DFT results

H4NF [P-43m], +3% shear strain between [110] and [001] / SCAN0 / calculated band gap Eg: 10.1 eV
NbHfTiC3 [Imm2] / AM05 / calculated band gap Eg: 0.0 eV
VW2Si2 [P4/mbm] / DFT (LDA) / calculated band gap Eg: 0.0 eV
2-MnP4, (010) biaxial strain, ε∥ = +2%, ε⊥ = 0 / DD-RSH-CAM / calculated band gap Eg: 1.7 eV; vs expt.: unstrained MnP4 (monoclinic 8-layer (8L), C2/c): band gap 0.28 eV (single crystal, thermal gap, twice the resistivity activation energy, resistivity vs temperature)
Ag2BeGeS4 [I-4] / DD-r2SCANH / calculated band gap Eg: 3.0 eV
AlGa3N3As [P3m1], strained +3.6% in shear between [1-100] and [11-20] / DFT (LDA) / calculated band gap Eg: 0.0 eV
Al2GaP3 [P3m1] / EV93 / calculated band gap Eg: 2.1 eV
ZrBa2Li2S5 [C2/m], -0.5% equibiaxial strain in (001) / evGW0@r2SCAN / calculated band gap Eg: 2.5 eV
AlZn2Mo [P4/mmm] / HISS / calculated band gap Eg: 0.0 eV
La2OTe2 [Ibam] / DD-PBE0+SOC / calculated band gap Eg: 0.6 eV
AuAg3Ca4As4 [Imm2], same cell size and shape as Ca4Ag3AuP4 / DFT (LDA) / calculated band gap Eg: 0.0 eV
ordered GaP0.8As0.2 [R3m] / HISS / calculated band gap Eg: 2.3 eV; vs expt.: GaP0.8As0.2 (alloy, F-43m): band gap 2.2 eV (300 K)
Tl2MoNaF6 [Fm-3m], +2% equibiaxial strain in (111) / evGW@r2SCAN / calculated band gap Eg: 4.5 eV
InGaS2 [Pmn21] / hybrid DFT (HSE06) / calculated band gap Eg: 2.1 eV
NaBa2AgBr6 [R3] / DD-RSH-CAM / calculated band gap Eg: 6.1 eV
AuAgS [P2_1/m] / r2SCAN+D3(BJ) / calculated band gap Eg: 0.5 eV
Mg6S5Se [P-3m1] / hybrid DFT (HSE06) / calculated band gap Eg: 2.9 eV
ordered W0.5Mo0.5Si1.25Ge0.75 [I4mm] / hybrid DFT (HSE06) / calculated band gap Eg: 0.0 eV
SnCd2S3 [Immm] / DFT (r2SCAN) / calculated band gap Eg: 0.0 eV
PbAt2 [P6_3mc], under uniaxial strain of +1.2% in the [11-20] direction / CAM-B3LYP / calculated band gap Eg: 4.5 eV
WTaGe2 [Pm] / HSE03 / calculated band gap Eg: 0.0 eV
Zr3SnSeTe7 [Pm] / HSE06+D3(BJ) / calculated band gap Eg: 0.0 eV
HgSc4As4Se [R3m], +3% uniaxial strain along [11-20] / revPBE0+SOC / calculated band gap Eg: 2.7 eV
AlCu [Pm-3m], +1.6% equibiaxial strain in (001) / DFT (LDA) / calculated band gap Eg: 0.0 eV; vs expt.: unstrained AlCu (C2/m): band gap 0 eV (metallic, no gap)